Simulation summary

Calculations on Cu1 Mn1 Zr2 in Immm, orthorhombic (+1.5% biaxial strain in the (001) plane) with DFT (PBEsol) yield an average volume per atom of 16.4 Å^3/atom.
With r2SCAN meta-GGA, we obtain for As1 Cu3 S4 in P4̄3m, cubic an average volume per atom of 18.2 Å^3/atom. When As1 Cu3 S4 (Pmn21) is measured, the volume is 18.37 Å³/atom (diffraction).
Calculations on La4BiAs2Te in P2/m with r2SCAN+SOC yield an average volume per atom of 32.5 Å^3/atom.
With r2SCAN meta-GGA, we obtain for Pt3Se4 in R-3m (at 1 GPa) an average volume per atom of 20.2 Å^3/atom.
With DFT (PBEsol), we obtain for Ag1 Cs1 S3 in C2/c, monoclinic (+2% biaxial strain in the (001) plane) an average volume per atom of 27.4 Å^3/atom.
Calculations on Ag12 Cu1 In3 in P4/mmm, tetragonal (+1.2% uniaxial strain along [110]) with PET-OMAD-S (machine-learned potential) yield an average volume per atom of 17.2 Å^3/atom.
Calculations on CO2 in C2221 with DFT-LDA yield an average volume per atom of 7.6 Å^3/atom. Experimentally, CO2 (Pa-3) has a volume of 14.82 Å³/atom (150 K, diffraction).
With PET-MAD-S 1.6+D3(BJ) (machine-learned potential), we obtain for Cu2 S1 Se3 Sn1 Zn1 in P1, triclinic (-1% uniaxial strain along [001]) an average volume per atom of 21.8 Å^3/atom.
Calculations on Cu3 O4 Zn1 in Pm3̄n, cubic with r2SCAN meta-GGA yield an average volume per atom of 10.0 Å^3/atom.
Calculations on As1 Hg1 In1 Se1 in R3m, rhombohedral with DFT-LDA yield an average volume per atom of 28.0 Å^3/atom.
Calculations on Co2 Ga1 Ni1 in P4/mmm, tetragonal with DFT (PBEsol) yield an average volume per atom of 11.1 Å^3/atom.
With r2SCAN meta-GGA, we obtain for Hf1 Mn2 Zn3 in P4/mmm, tetragonal an average volume per atom of 15.4 Å^3/atom.
Calculations on C₆H₁₄Cl₄CoN₂ in P2₁/c, monoclinic with SevenNet-0+D3(BJ) (machine-learned potential) yield an average volume per atom of 10.5 Å^3/atom. In the lab, it shows a volume of 10.79 Å³/atom (120 K, diffraction).
With r2SCAN meta-GGA, we obtain for coesite (SiO₂) in C2/c, monoclinic (-2% biaxial strain in the (100) plane) an average volume per atom of 11.1 Å^3/atom. Experiment gives unstrained SiO2 (C2/c) a volume of 11.38 Å³/atom (diffraction).
With r2SCAN meta-GGA, we obtain for Hf1 N3 Nb1 Ti1 in P3m1, trigonal an average volume per atom of 10.6 Å^3/atom.
Calculations on Nb11 W1 in Immm, orthorhombic with HSE06 hybrid DFT yield an average volume per atom of 17.6 Å^3/atom.